We ran MACE-MPA-0 (machine-learned potential) on Sr2TiSnO6 in P4/mmm, No. 123 (+1% [100] uniaxial strain) and found that its average volume per atom is 13.1 Å^3/atom. When InBAlAs3 in Imm2, No. 44 is calculated with PET-OMAD-S (machine-learned potential), the bulk modulus B0 is 76 GPa. When GeCr2SiTe6 in R3, No. 146 is calculated with PBEsol0, the maximum local spin moment is 3.371 μB. When ordered GeS1.5Se0.5 in P3m1, No. 156 (1 GPa) is calculated with PBE+D3(BJ), the lattice parameter a is 3.446 Å, the unit-cell parameter c is 11.34 Å, the crystallographic density Dx is 4.563 g/cc, the average distance from each atom to its closest neighbor is 2.441 Å and the average of the 6 shortest interatomic distances from the Ge site is 2.450 Å. When ordered GaAs0.75Sb0.25 in Pmm2, No. 25 is calculated with PET-OMat-S (machine-learned potential), the average volume per atom is 25.3 Å^3/atom. We ran DFT-LDA on RbSb2 in C2/m and found that its average volume per atom is 37.8 Å^3/atom. When LiSbS2 in C2/c, No. 15 is calculated with PBE+SOC, the calculated Eg is 0.00 eV. When CoAl4 in Ccce, No. 68 (keeping the PdAl4 lattice) is calculated with DFT (PBEsol), the mean density of states in a window of roughly ±0.2 eV centred on EF is 0.648 states/eV per atom. When InNbCSn in P3m1, No. 156 (0.5 GPa) is calculated with vdW-DF-cx, the mean density of states in a window of roughly ±0.2 eV centred on EF is 0.475 states/eV per atom and the mean Fermi speed is 3.619 10⁵ m/s. We ran DFT (PBEsol) on Mg2CdZn3Se6 in P3m1, No. 156 (biaxial ε∥ = +1%, (11-20) plane) and found that its lattice parameter a is 4.115 Å, its unit-cell parameter c is 20.46 Å, its crystallographic density Dx is 4.645 g/cc, its average distance from each atom to its closest neighbor is 2.493 Å, its shortest Zn nearest-neighbour distance is 2.449 Å and its longest Zn–neighbour distance in the first coordination sphere is 2.499 Å. We ran DFT (PBE) on ZrGeO4 in Pmn21 and found that its hole conductivity effective mass (directional harmonic mean) is 1.855 m₀. We ran Stillinger-Weber (force field) on Cd3ZnS4 in Cm (+2.4% uniaxial strain along [100]) and found that its strain energy is 4.177 meV/atom and its uniaxial stress σ (positive in tension) is 2.381 GPa. We ran PET-MAD-S 1.6 (machine-learned potential) on B8P3As2Sb3 in P3m1, No. 156 and found that its average volume per atom is 14.6 Å^3/atom. When GaAl2Sb3 in Cc is calculated with DFT (PBEsol), the average volume per atom is 29.1 Å^3/atom. We ran DFT (PBE) on D022 TaGa3 (3 GPa) (remark: doubtful) and found that its free-carrier plasma energy averaged over all directions is 2.591 eV, its basal-plane Drude plasma energy ħω_p is 2.591 eV, its unscreened plasma frequency along c is 2.591 eV and its product of resistivity and electron mean free path in the ab plane is 41.51 10⁻¹⁶ Ω m². We ran DFT (PBEsol) on ordered Ge0.25Si0.75C in P3m1, No. 156 (+0.75% [0001] uniaxial strain) and found that its average Poisson strain is -0.073 %. We ran DFT (PBEsol) on theta-CuGa2 (biaxial ε∥ = -0.75%, (001) plane) and found that its mean density of states in a window of roughly ±0.2 eV centred on EF is 0.257 states/eV per atom, its mean Fermi speed is 10.82 10⁵ m/s, its strain energy is 0.940 meV/atom and its average in-plane stress (tensile positive) is -1.218 GPa. When BaPbSn2O6 in P4/mmm, No. 123 is calculated with r2SCAN0, the calculated minimum direct energy gap is 4.684 eV. We ran MACE-MPA-0 (machine-learned potential) on La3Mg in Pm-3m, No. 221 and found that its heat of formation is -0.02 eV atom⁻¹. When Sr2OCl2 in Cmmm, No. 65 is calculated with mBJ, the calculated minimum direct energy gap is 4.956 eV. When HgTe (F-43m) is measured, the density is 8.17 g/cm³. We ran DFT (PBE) on NaCl-type HgTe and found that its lattice parameter a is 6.139 Å, its crystallographic density Dx is 9.420 g/cc and its average distance from each atom to its closest neighbor is 3.070 Å. As measured, TiO2 (P42/mnm) has a volume of 10.38 Å³/atom (diffraction). When TiO2 in P3221 is calculated with DFT (r2SCAN), the average volume per atom is 19.7 Å^3/atom. We ran PBE+D3(BJ) on GaVTe4 in P-6m2, No. 187 (remark: doubtful: the cell's symmetry or starting geometry may have kept it from a lower structure) and found that its average volume per atom is 25.0 Å^3/atom. When Fe3Co2Ni in Cmmm, No. 65 (biaxial ε∥ = +1%, (001) plane) is calculated with DFT (PBE), the average volume per atom is 11.5 Å^3/atom. When GaAl6As7 in R3m, No. 160 is calculated with DFT (PBE), the average volume per atom is 23.6 Å^3/atom. When Mo2Ru2CN3 in P3m1, No. 156 (8 GPa) is calculated with DFT (PBE), the mean density of states in a window of roughly ±0.2 eV centred on EF is 0.833 states/eV per atom. We ran MACE-MPA-0 (machine-learned potential) on ordered Hf0.5Zr0.5N in Amm2, No. 38 and found that its average volume per atom is 12.0 Å^3/atom. In the lab, Co (Fm-3m) shows a Young's modulus of 199.7 GPa (β (fcc), 298 K) and a C11 of 225 GPa (298 K). In the lab, Co (P63/mmc) shows a shear modulus of 76.532 GPa. When Co in Fm-3m is calculated with vdW-DF, the electronic DOS g(EF) is 1.287 states/eV per atom, the mean Fermi speed is 3.608 10⁵ m/s, the spin polarisation in the vicinity of the Fermi level is -75.57 %, the GH is 79.99 GPa, the E_Hill is 209.0 GPa and the single-crystal elastic constant C11 is 237.6 GPa. When alpha-Ti (+0.5% [1-100] uniaxial strain) is calculated with DFT-LDA, the frequency of the lowest Γ-point optical mode (negative values denote imaginary frequencies) is 107.0 cm⁻¹. We ran MACE-MPA-0 (machine-learned potential) on Pt3Cd3Sn2 in Pm, No. 6 (biaxial ε∥ = -2%, (001) plane) and found that its average volume per atom is 20.4 Å^3/atom. As measured, KInP2S7 (C2) has a = 8.751, b = 9.969, c = 6.315 Å (X-ray diffraction on a twinned crystal, on the paper's own axes). As measured, unstrained KInP2S7 (phase not stated) has a density of 2.686 g/cm³ (single crystal, calculated from X-ray cell). When KInP2S7 in C2, No. 5 (biaxial ε∥ = -3%, (010) plane) is calculated with DFT (r2SCAN), the lattice parameter a is 8.528 Å, the b is 10.25 Å, the unit-cell parameter c is 6.236 Å, the crystallographic density Dx is 2.716 g/cc, the average distance from each atom to its closest neighbor is 2.189 Å and the shortest P nearest-neighbour distance is 1.996 Å. We ran GW (G0W0 from PBE) on cubic perovskite CsCaF3 and found that its calculated minimum direct energy gap is 10.52 eV.